formula	space group	theory	remark	result	experimental value
FeF4	I4/m	r2SCAN+U+rVV10	-	maximum local magnetic moment 3.20 μB; magnetization 0.00 T; energy change from FM to the most stable non-FM ordering -59.5 meV per magnetic atom	-
TaFe$_{2}$Te$_{4}$	P$\bar{4}$2m, tetragonal	DFT (r2SCAN)	-	maximum local magnetic moment 3.07 μB; magnetization 0.00 T; magnitude of the spin polarization at the Fermi level 0.0 %; energy change from FM to the most stable non-FM ordering -116 meV per magnetic atom	-
CoZrBr6	P-31c	r2SCAN+U	the magnetic order is undecided	maximum local magnetic moment 2.67 μB; magnetization 0.00 T; energy change from FM to the most stable non-FM ordering 0.0 meV per magnetic atom	-
GaMnSr$_{2}$O$_{5}$	P4/nmm, tetragonal	r2SCAN+U	-	maximum local magnetic moment 3.23 μB; magnetization 0.00 T; energy change from FM to the most stable non-FM ordering -16 meV per magnetic atom	GaMnSr2O5 (Ima2): ordered moment = 3.16 μB (for Mn, neutron powder diffraction)